DFT results

MnCaO₂Cl (space group C2/m) / r²SCAN+U / cell volume per atom: 16.2 Å3/atom
MnZnCuO₄ (space group Imma) / r2SCAN meta-GGA / cell volume per atom: 10.2 Å3/atom
LuZrB8 (space group Cmmm), no spin / r2SCAN meta-GGA / cell volume per atom: 9.5 Å3/atom
Al₄VSc (space group F4̄3m) / r2SCAN meta-GGA / cell volume per atom: 16.5 Å3/atom
Sr2MnFeO6 (space group C2/m) / r2SCAN meta-GGA / cell volume per atom: 11.8 Å3/atom
GaNiTa (space group F4̄3m) / DFT (PBE) / cell volume per atom: 15.8 Å3/atom
EuBO3 (space group P-1) / r2SCAN meta-GGA / cell volume per atom: 11.8 Å3/atom [observed: volume = 11.64 Å³/atom (diffraction)]
Fe₁₅Mn₂Ce₂ (space group R3̄m) / r2SCAN meta-GGA / cell volume per atom: 14.2 Å3/atom